Calculations on Cd5S4Te (R3m) (+0.75% uniaxial strain along [0001]) with Stillinger-Weber (force field) yield a volume of 26.6 Å³/atom.
With rev-vdW-DF2, we obtain for Ag2Cl6Re (R-3) (-2.4% biaxial strain parallel to (0001), zero out-of-plane strain) a mean NN distance of 2.399 Å, a minimum first-shell distance around Re of 2.362 Å and a maximum first-shell bond length around rhenium of 2.362 Å.
With GGA-PBEsol, we obtain for C4HfNbTa2 (I4/mmm) (+1.5% biaxial strain parallel to (110)) a calculated bandgap of 0.00 eV.
Calculations on a two-dimensional crystal of SSe7Sn4 with GGA-PBE (remark: doubtful) yield a CBM depth below vacuum of 5.31 eV.
With rev-vdW-DF2, we obtain for BGaNP (P3m1) a density of states within about 0.2 eV of the Fermi energy of 0.165 states/eV per atom and a mean Fermi speed of 11.53 10⁵ m/s.
Calculations on LaYO3 (P-3m1) (+0.8% biaxial strain in the (0001) plane) with PET-OMAD-S (machine-learned potential) yield a volume of 14.8 Å³/atom.
With Vashishta (force field), we obtain for SiO2 (silicon(IV) oxide) (P6422) (-2.4% biaxial strain parallel to (11-20)) a volume of 12.9 Å³/atom. As measured, unstrained SiO2 (P6222) has a volume of 13.23 Å³/atom (diffraction).
Calculations on a two-dimensional crystal of Hf2SSe3 (biaxially strained in plane by +3%) with GGA-PBE yield an E_vac − E_VBM of 5.94 eV.
Calculations on a sheet of SnZnTe2 with PBE0@PBE yield a calculated smallest direct gap of 2.541 eV.
Calculations on In3GaTeSe3 (Pm) (-0.75% biaxial strain in the (001) plane) with PET-MAD-S 1.6+D3(BJ) (machine-learned potential) yield a volume of 29.1 Å³/atom.
With GGA-PBEsol, we obtain for a two-dimensional crystal of Br6PbZr (biaxially strained in plane by +3%) an E_vac − E_VBM of 7.05 eV.
With DFT-LDA, we obtain for GaIn3S4 (P3m1) a calculated bandgap of 0.49 eV.
Calculations on NaO2V (C2/m) with WC yield a net spin moment of 0.00 μB/atom.
With r²SCAN, we obtain for ZrO2 (zirconium(IV) oxide) (Pnma) a calculated smallest direct gap of 4.862 eV. Measurements on ZrO2 (monoclinic, P21/c) find a smallest direct gap of 5.3 eV (electron energy loss spectroscopy).
With r2SCAN+D4, we obtain for cubic perovskite RbZnF3 (Pm-3m) an ε(0) of 7.3.
With DFT-LDA, we obtain for As7Ga5In2 (R3m) (+2% biaxial strain parallel to (0001), zero out-of-plane strain) a strain energy per atom of 9.276 meV/atom and an average in-plane stress (tensile positive) of 2.978 GPa.
Calculations on CoAl (cobalt monoaluminide) (Cm) with rev-vdW-DF2 yield a net spin moment of 0.07 μB/atom.
With GGA-PBE, we obtain for BiCuTe2 (R3m) (at 4 GPa) a volume of 26.0 Å³/atom.
Calculations on C2Nb2TaW (P3m1) (P3m1 ordering, 30% unlike pairs) with PET-OMAD-S (machine-learned potential) yield an energy relative to the P3m1 ordering with 40% unlike pairs of 1.127 meV/atom.
With HSE, we obtain for NiNbO4 (P2/c) a calculated bandgap of 1.59 eV.
With MACE-MPA-0 (machine-learned potential), we obtain for AgGeNi2 (Fm-3m) an elastic stiffness constant C11 of 138.8 GPa, an elastic stiffness constant C12 of 143.9 GPa and an elastic stiffness constant C44 of 2.90 GPa.
Calculations on TiWCS (P-6m2) with PET-OMat-S (machine-learned potential) yield a volume of 12.7 Å³/atom.
With PET-OMAD-S (machine-learned potential), we obtain for Sc2YN3 (P-3m1) an incompressibility of 187 GPa.
With PET-OMAD-S (machine-learned potential), we obtain for GaInN6Sc4 (Cm) a minimum optical phonon frequency ω_min at the Γ point (imaginary modes negative) of 107.4 cm⁻¹.